Simulation summary

TiAl₂Si₂ [P3̄m1, #164], same cell size and shape as ScAl₂Si₂ by r2SCAN-L => DOS near E_F (about ±0.2 eV) 0.534 states/eV per atom
NbNiB₄ [Cmmm, #65], same cell size and shape as ZrNiB₄ by HSE06 => DOS near E_F (about ±0.4 eV) 0.274 states/eV per atom
CoIr₃Pt₈ [C2/m, #12] by PBEsol => ρ_calc 21.00 g/cc, mean nearest-neighbour distance 2.702 Å, length of lattice vector a 9.074 Å, cell parameter along the b axis 8.220 Å, unit-cell parameter c 4.730 Å, β (conventional cell) 100.2 °
Zn2Al2O5 [Ima2] by SevenNet-l3i5 (machine-learned potential) => volume per atom 10 Å3/atom
GaB₂N₂P [I4̄m2, #119] by PBEsol => softest optical mode frequency at q = 0 (negative if unstable) 221.3 cm⁻¹
YTi₂Ir₂ [Fmmm, #69] by HISS => theoretical electronic band gap 0.0 eV
ZrIrP [P6̄2m, #189] by WC => DOS near E_F (about ±0.2 eV) 0.696 states/eV per atom
CaZrBi₂ [C2/m, #12] by r2SCAN => length of lattice vector a 7.471 Å, cell parameter along the b axis 4.314 Å, unit-cell parameter c 7.860 Å, ρ_calc 7.592 g/cc, mean nearest-neighbour distance 3.066 Å, average bond length from Zr to its 6 closest atoms 3.020 Å
BaRaPb2F8 [P4/mmm] by HSE06 => theoretical electronic band gap 5.3 eV
rock-salt HfN [Fm3̄m, #225] by MS2 => volume per atom 11 Å3/atom; vs measured: volume 11.53 Å³/atom (diffraction)
InAl₃N₃P [Pm, #6] by sX-LDA => theoretical electronic band gap 0.2 eV
TiPtAl [P6₃/mmc, #194], uniaxial [112̄0] strain of +1.2% by PBEsol => softest optical mode frequency at q = 0 (negative if unstable) 77.55 cm⁻¹
GaNbO₄ [F4̄3m, #216] by PBEsol => Voigt–Reuss–Hill shear modulus 17.07 GPa, E_VRH 48.22 GPa, second-order elastic constant C11 105.6 GPa, second-order elastic constant C12 84.32 GPa, second-order elastic constant C44 23.45 GPa
In₂ZrF₆ [P3̄m1, #164] by vdW-DF3-opt2 => volume per atom 18 Å3/atom
Nb₆PtGa [Pm3̄, #200] by HSE06 => heat of formation -0.4 eV/atom
ZrTi₂Ru₃ [P4/mmm, #123] by r2SCAN => length of lattice vector a 3.128 Å, unit-cell parameter c 9.432 Å, ρ_calc 8.819 g/cc, mean nearest-neighbour distance 2.694 Å